Computed values

| crystal | space group | system | functional | remark | result | lab value |
|---|---|---|---|---|---|---|
| SnPb5C4Ge2 | P1 | - | rev-vdW-DF2 | - | calculated band gap 0.00 eV | - |
| LiGaSSe | I212121 | - | LDA | - | calculated band gap 2.40 eV | - |
| Sc4P3Se | Pm-3m | - | BEEF-vdW | - | bulk modulus 93 GPa | - |
| Nb2Pt intermetallic | I4/mcm | 12 GPa | AM05 | - | volume 16.5 Å³/atom | - |
| Co7Al intermetallic | Fm-3m | - | optB88-vdW | - | density of states within about 0.2 eV of the Fermi level 1.335 states/eV per atom; spin polarisation near the Fermi level -63.55 %; largest spin moment on one atom 1.422 μB | - |
| Sr2Pd2Ag | Immm | - | TPSS | doubtful: it includes the strain energy of another functional's geometry | energy of formation -0.45 eV/atom | - |
| Al2B4N3P3 | C222 | uniaxial [100] strain of +3%, laterally clamped | r2SCAN | - | mean distance to the nearest neighbour 1.784 Å; shortest distance from P to its first shell of neighbours 2.043 Å; longest distance from P to its first shell of neighbours 2.280 Å | - |
| CdIn2SiO6 | R-3 | - | PBEsol | - | mean electron mass 0.20 m_e | - |
| CdO (cadmium oxide) | Pm-3n | - | PET-OMAD-S (machine-learned potential) | - | bulk modulus 84 GPa | CdO (Fm-3m): bulk modulus = 150 GPa (powder, high-pressure X-ray diffraction) |
| HfMo5 intermetallic | P4/mmm | - | HSE06 | - | bulk modulus 241 GPa | - |
| AuAlSeS | P-1 | - | r2SCAN | - | hole mass (harmonic mean over directions) 0.418 m_e; highest zone-centre vibration of the computed cell 415.6 cm⁻¹; energy of mixing from AuAlS2 and AuAlSe2 in the C2/c structure 16.58 meV/atom | - |
| Sn2Te3 (tin telluride) | P-3m1 | - | RPA@r2SCAN | doubtful: it includes the strain energy of another functional's geometry | energy of formation -0.18 eV/atom | - |
| Bi2OS2 | P4/nmm | -3% isotropic strain within the (110) plane | r2SCAN+D3(BJ) | - | energy relative to the unstrained cell 22.38 meV/atom; mean in-plane stress, positive in tension -5.944 GPa | - |
| K2Na2OSe | P4mm | +0.8% biaxial strain in the (100) plane | r2SCAN | - | volume 22.7 Å³/atom | - |
| W3Ru intermetallic | Fm-3m | at the lattice parameters of Nb3Ru | OFR2 | - | density of states within about 0.2 eV of the Fermi level 1.186 states/eV per atom; mean Fermi velocity 3.657 10⁵ m/s | - |
| Sn2P2Te5 | P-3m1 | - | HSE06 | doubtful | calculated band gap 0.18 eV | - |
| RaSnO3 | Pm-3m | - | PET-MAD-S 1.6 (machine-learned potential) | without LO-TO splitting | top optical phonon 532 cm-1 | - |
| CuPtSb (copper platinum antimonide) | F-43m | - | PBEsol | - | bulk modulus 136 GPa | - |
| BaZrV2O8 (barium zirconium vanadium oxide) | P-3m1 | - | BEEF-vdW | - | mean electron mass 1.20 m_e | - |
| Sr3PbSe4 (strontium lead selenide) | P4/mmm | +0.5% isotropic strain within the (001) plane | r2SCAN | - | calculated band gap 1.64 eV | - |
| TaVTi4Ga2 intermetallic | I4/mmm | -2% isotropic strain within the (001) plane | SevenNet-l3i5 (machine-learned potential) | doubtful: it relaxed to a cell whose proportions differ from the given one's by over 8% | lowest optical phonon at the zone centre (negative if imaginary) -32.36 cm⁻¹ | - |
| 3R-NbS2 | R3m | -0.5% biaxial strain in the (0001) plane | HSEsol | - | density of states within about 0.2 eV of the Fermi level 0.718 states/eV per atom; mean Fermi velocity 2.874 10⁵ m/s | - |
| CdSnS2 (cadmium tin sulfide) | C2/m | -1.2% isotropic strain within the (001) plane | HSE06 | - | calculated band gap 0.37 eV | - |
| Sr2Ca2Ru4SiGe3 | I4mm | - | r2SCAN+SOC | - | density of states within about 0.4 eV of the Fermi level 0.394 states/eV per atom | - |